Task: estimate the PBEsol result for orthorhombic Bi1 In1 Ni2(100) (Pmn2<sub>1</sub>, #31) (slab thickness = 6.0 Å).
Answer: work function 4.46 eV

Task: estimate the r²SCAN result for beta-Zn<sub>2</sub>V<sub>2</sub>O<sub>7</sub>(110) (slab thickness = 10.1 Å).
Answer: electron affinity 5.19 eV

Q: What does PBEsol give for tetragonal Pb1 Sn2 Sr1 (P4/mmm, #123) (remark: doubtful)?
A: The density of states within about 0.4 eV of the Fermi level is 0.490 states/eV per atom.

Q: What does rVV10 give for a neutral H interstitial in ZrTiS4 (P-3m1) (24-atom cell, from the pure elements) (remark: doubtful: it includes the strain energy of another functional's geometry)?
A: The defect formation energy is 0.28 eV.

Q: What does PBE give for zincblende GaAs(110) (slab thickness = 10.2 Å)?
A: The surface energy is 0.57 J/m².
In experiments on it, the surface energy is 0.86 J/m² (zinc-blende, (110) face).

Task: estimate the optB88-vdW result for triclinic Cl1 O8 Y6 (P1, #1) (pair in the far arrangement) (remark: doubtful: it includes the strain energy of another functional's geometry).
Answer: interaction energy of the pair (negative for attraction) 0.764 eV

Q: What does TPSS give for orthorhombic Al1 Ba4 Fe1 Nb2 O12 (Amm2, #38) (remark: doubtful)?
A: The net moment is 0.05 μB per atom.

Task: estimate the HSE06@PBE result for 4H-SnS<sub>2</sub>.
Answer: theoretical band gap 1.91 eV
In the lab, it shows a band gap of 2.22 eV (4-layer polytype, optical absorption).

Q: What does r²SCAN give for monoclinic ordered Cd<sub>0.5</sub>Hg<sub>0.5</sub>S (Cm, #8) (remark: doubtful: it includes the strain energy of another functional's geometry)?
A: The energy of mixing from CdS and HgS in the P63mc structure is 3.237 meV/atom.

Task: estimate the PET-MAD-S 1.6 (machine-learned potential) result for TiRuGe (P4/nmm).
Answer: shear modulus (Hill average) 75.55 GPa, Young's modulus (Hill average) 194.2 GPa, elastic constant C11 229.8 GPa, elastic constant C12 98.45 GPa, elastic constant C13 103.8 GPa and elastic constant C33 292.8 GPa

Task: estimate the r²SCAN result for a neutral missing tellurium atom (next to 2 Al and 2 Cd) in orthorhombic Ag1 Al1 Cd2 Te4 (Pmm2, #25) (calculated in a cell of 32 atoms).
Answer: mean outward shift of the defect site's first shell of neighbours -0.134 Å and largest shift of a host atom 0.967 Å

Q: What does PBEsol give for iodine replacing sulfur in tetragonal ordered HgS<sub>0.25</sub>Te<sub>0.75</sub> (I-42m, #121) (1 out of 4) (remark: doubtful)?
A: The substitution energy is -0.10 eV.

Q: What does PBE give for the (100) surface of rutile VO2 (P42/mnm) (11.5 Å film)?
A: The work function is 5.82 eV.
When VO2 (P21/c) is measured, the work function is 4.81 eV.

Q: What does rev-vdW-DF2 give for a two-dimensional (2D) nanosheet of tetragonal O2 Pb1 Sn1 (P4mm, #99) (1L)?
A: The mean distance to the nearest neighbour is 2.276 Å, the height between the outermost atoms is 2.408 Å and the lattice constant a is 3.895 Å.

Task: estimate the PBEsol result for a neutral missing tin atom in hexagonal ordered Sn<sub>0.25</sub>Ge<sub>0.75</sub> (P6<sub>3</sub>mc, #186) (calculated in a cell of 32 atoms).
Answer: mean outward shift of the defect site's first shell of neighbours -0.527 Å and largest shift of a host atom 0.579 Å

Q: What does HSE06@PBE give for 2H-WS2 (P63/mmc)?
A: The theoretical band gap is 1.50 eV.
Experiment gives it a band gap of 1.35 eV (2H, bulk).

Q: What does r²SCAN give for the (100) surface of TaNbTe8 (P422) (19.4 Å film)?
A: The surface energy is 0.11 J/m².

Task: estimate the PBE result for cubic Co1 Cu1 Fe4 O8 (F-43m, #216).
Answer: density of states within about 0.4 eV of the Fermi level 0.749 states/eV per atom, spin polarisation near the Fermi level -86.65 % and largest spin moment on one atom 2.219 μB

Q: What does PBE give for orthorhombic Ba2 Mo1 O8 Ru1 Sr2 (Amm2, #38)?
A: The mean distance from Mo to its 6 nearest neighbours is 1.972 Å.

Q: What does r²SCAN give for the (100) surface of LaScGe (I4/mmm) (4.3 Å film)?
A: The surface energy is 1.04 J/m².

Task: estimate the LDA result for Cu2Sb-type MnAlGe(100) (P4/nmm, #129) (slab thickness = 5.8 Å).
Answer: density of states within about 0.2 eV of the Fermi level 0.797 states/eV per atom, spin polarisation near the Fermi level -23.89 % and largest spin moment on one atom 2.264 μB

Task: estimate the PBEsol result for the (110) surface of ZnO (F-43m) (6.5 Å film).
Answer: electron affinity 4.69 eV
As measured, ZnO (wurtzite, P63mc) has an electron affinity of 4.35 eV.

Q: What does HSE06@PBE give for orthorhombic ordered Ge<sub>0.5</sub>Si<sub>0.5</sub>O<sub>2</sub>(010) (Cmmm, #65) (slab thickness = 6.1 Å)?
A: The theoretical band gap is 4.51 eV.

Task: estimate the PBEsol result for a neutral missing oxygen atom in tetragonal AgO (calculated in a cell of 32 atoms).
Answer: mean outward shift of the defect site's first shell of neighbours -0.224 Å and largest shift of a host atom 0.332 Å